Computed values

| Crystal | Space group | experiment | Theory | Incompressibility [GPa] |
|---|---|---|---|---|
| Ta4Ru5 | I4/mmm, tetragonal | - | DFT-r2SCAN | 253 |
| WGe | P213 | - | DFT-r2SCAN | 224 |
| olivine-type Ca2SnS4 | - | - | r2SCAN+rVV10 | 44 |
| Ga2S3 | R-3m | Ga2S3 (Cc): bulk modulus = 47 GPa (powder, high-pressure X-ray diffraction) | r2SCAN+rVV10 | 47 |
| CsLaO2 | R-3m, rhombohedral | - | r2SCAN+rVV10 | 74 |
| AgCdGaTe3 | Cm, monoclinic | - | r2SCAN+rVV10 | 46 |
| Mo3Re2C | P4132, cubic | - | DFT-r2SCAN | 327 |
| Mn4VN5 | P4/nmm, tetragonal | - | DFT-r2SCAN | 210 |
| AlRhF6 | R-3 | - | DFT-r2SCAN | 55 |
| CaMg3Rh7P6 | R-3m, rhombohedral | - | DFT-r2SCAN | 157 |
| scheelite-type dysprosium orthovanadate | - | bulk modulus = 153 GPa (powder, high-pressure XRD in boron nitride) | DFT-r2SCAN | 162 |
| In3GaSe4S2 | I41/amd | - | r2SCAN+rVV10 | 53 |
| ScZr3C3Br2 | P2/m, monoclinic | - | DFT-r2SCAN | 56 |
| LaPrSn6 | P4/mmm, tetragonal | - | DFT-r2SCAN | 60 |
| SiAsH | P3m1, trigonal | - | DFT-r2SCAN | 21 |
| ordered Mg0.5Zn0.5Se | Pmc21, orthorhombic | - | DFT-r2SCAN | 56 |